crystal  space group  case  method  remark  enthalpy of formation [eV atom⁻¹]  measured
Mg2HfGeO6  R3  -  RPA@r2SCAN  -  -2.89  -
PtAs  P63/mmc  -  HSE06  doubtful: it includes the strain energy of another functional's geometry  -0.34  -
SrPbSe2  P4/mmm  -  BLYP  doubtful: it includes the strain energy of another functional's geometry  -1.50  -
B5PAs3Sb  R3m  -  r2SCAN  -  -0.02  -
NaTlO2  I41/amd  -  SevenNet-l3i5+D3(BJ) (machine-learned potential)  -  -1.16  -
Ba2SiSe2S3  Cm  -  r2SCAN  -  -1.53  -
Ca2ScPd4Ge3  P-4m2  -  r2SCAN-L  doubtful: it includes the strain energy of another functional's geometry  -0.73  -
rock-salt silver(I) chloride  Fm-3m  -  MACE-MPA-0 (machine-learned potential)  -  -0.53  formation enthalpy = -30.36 kcal/mol (NaCl type, 298 K)
trititanium aluminide  Pmmn  -  TM  doubtful: it includes the strain energy of another functional's geometry  -0.28  Ti3Al (P63/mmc): formation enthalpy = -96 kJ/mol
GdPt2Ge2  P4/nmm  -  MS-B86bl  doubtful: it includes the strain energy of another functional's geometry  -0.97  -
SrMgAg  P4/nmm  -  PBEsol  -  -0.23  -
Sc2LiAgHf2Se8  Imm2  -  BLYP  -  -1.50  -
V2Se3  C2/m  nanosheet, 1 monolayer  SOGGA  doubtful: it includes the strain energy of another functional's geometry  -0.74  -
Zr4CoAg  P4/mmm  -  vdW-DF-C09  doubtful: it includes the strain energy of another functional's geometry  -0.18  -
NiAs-type barium monoxide  -  -  SCAN+rVV10  doubtful: it includes the strain energy of another functional's geometry  -2.88  BaO (Fm-3m): formation enthalpy = -133.4 kcal/mol (heat of oxidation per mole of metal)
PdPtNiTe6  P312  -  r2SCAN  doubtful: two programs disagree under PBEsol  -0.33  -
alpha-nickel molybdate  -  -  r2SCAN+rVV10  -  -1.88  formation enthalpy = -251.3 kcal/mol (298 K)
CuHg2BS4  I-4  -  r2SCAN+rVV10  -  -0.38  -
BaPtSi3  I4mm  -  GAM  doubtful: it includes the strain energy of another functional's geometry  -0.38  -
MnFe4PdNi4  P4mm  -  SevenNet-0 (machine-learned potential)  -  0.02  -
spinel magnesium orthogermanate  -  -  HSE06  doubtful: it includes the strain energy of another functional's geometry  -2.47  -
Ta5Rh4Pt  P4/mmm  -  r2SCAN  -  -0.54  -
In2Sb2Se3Te3  P1  nanosheet, 1 monolayer  TM  doubtful: it includes the strain energy of another functional's geometry  -0.25  -
Ta3Nb4CN6  P3m1  -  PET-OMat-S (machine-learned potential)  -  -1.05  -